Simulation summary

* titanium vanadium oxide (Ti4VO8) (No. 1): r²SCAN+U density 4.12 g/cm³, energy above competing phases 152 meV/atom
* orthorhombic InVO4: DD-r²SCANH with spin-orbit coupling excess of the least direct gap over the band gap by DD-r2SCANH 0.00 eV
* V-W-Mo compound V3W4Mo4 (No. 12), (510) face: r2SCAN work function 4.14 eV
* SrAu2Al5 (Immm): r2SCAN magnetic moment 0.00 μB per atom
* niobium carbide (Nb2C) (No. 164), dilute-limit Ga incorporation: r2SCAN heat of solution of Ga on C's site 2.93 eV, heat of solution of Ga on C's site at saturation 4.10 eV, change of volume by one atom of Ga on C's site 11.1 Å³
* Ba5Ir2 (C2/c): r2SCAN shear modulus 9 GPa, Young's modulus 23 GPa
* Pt-Tl compound PtTl2 (No. 140): r²SCAN+rVV10 magnetic moment 0.00 μB per atom
* Fe-Pt compound Fe8Pt (No. 139), (310) face: r2SCAN work function 4.08 eV
* tantalum ruthenium silicide (Ta11RuSi24) (No. 5), (021) face: PBEsol surface energy 2.37 J/m²
* Zn2Si2AsP3(101) slab (No. 5): r2SCAN surface energy 0.95 J/m²
* Ce-Mg-Ni compound CeMg2Ni9 (No. 166): r2SCAN bulk modulus 148 GPa
* Sc5SbTe4(001) slab (No. 87): r2SCAN adsorption energy of whole H2 in r2SCAN -0.20 eV
* monoclinic Cu2SiS3 (No. 9), Co replacing Si (Co(Si)): the study of a defect in HSE06 (with r²SCAN's lattice and size correction) defect's acceptor level by HSE06, above the valence-band top 0.52 eV, defect's deepest level by HSE06, from the nearer band edge 1.00 eV
* CsAs3O8 (No. 15): HSE06 volume 14.8 Å³ per atom; vs measured: volume = 14.53 Å³/atom (293 K, diffraction)
* yttrium titanium nitride (YTi2N2) (No. 71): r2SCAN formation energy -1.62 eV per atom
* Zn2GeSe4 (No. 121): r²SCAN+rVV10 volume 24.0 Å³ per atom